Simulation summary

Ag$_{6}$HgO$_{8}$ in Fm-3m, #225 by DFT-r2SCAN => volume per atom 16.3 Å^3/atom
sodium fluoroborate in I-4, #82 by DFT-r2SCAN => volume per atom 12.2 Å^3/atom [measured: NaBF4 (Cmcm): volume 12.11 Å³/atom (diffraction)]
iron(II) niobate in C2/m, #12 by r2SCAN+U => volume per atom 11.7 Å^3/atom [measured: FeNb2O6 (Pbcn): volume 11.47 Å³/atom (diffraction)]
cobalt dioxide in Pnnm, #58 by DFT-r2SCAN => volume per atom 8.4 Å^3/atom [measured: CoO2 (Cm): volume 10.12 Å³/atom (diffraction)]
CsFeZnP2 in P21/c by r2SCAN+rVV10 => volume per atom 22.8 Å^3/atom
RaSrI4 in P212121 by HSEsol => volume per atom 44.6 Å^3/atom
K$_{3}$VSe$_{4}$ in Cmc2$_{1}$, #36, treated as non-magnetic by DFT-PBE => volume per atom 32.7 Å^3/atom
Tl$_{2}$Mn$_{3}$S$_{4}$ in Ibam, #72 by r2SCAN+rVV10 => volume per atom 22.9 Å^3/atom
CsSbSe$_{2}$ in C2/c, #15 by r2SCAN+rVV10 => volume per atom 39.7 Å^3/atom [measured: CsSbSe2 (P21/c): volume 35.65 Å³/atom (diffraction)]
Na$_{3}$Mg$_{2}$PBr$_{4}$ in R-3m, #166 by r2SCAN+rVV10 => volume per atom 25.3 Å^3/atom
MnCoAl$_{2}$ in P4/mmm, #123 by DFT-r2SCAN => volume per atom 12.4 Å^3/atom
CsLuO$_{2}$ in I-42d, #122 by DFT-r2SCAN => volume per atom 22.7 Å^3/atom
Mn$_{4}$Pt$_{5}$ in I4/mmm, #139 by DFT-PBE => volume per atom 14.7 Å^3/atom
K$_{2}$PdRhF$_{6}$ in I4/m, #87 by DFT-r2SCAN => volume per atom 15.1 Å^3/atom
Nd2O2(O2) in C2/m by DFT-r2SCAN => volume per atom 14.6 Å^3/atom
molybdenum tetrachloride in P-31m, #162 by r2SCAN+U+rVV10 => volume per atom 25.2 Å^3/atom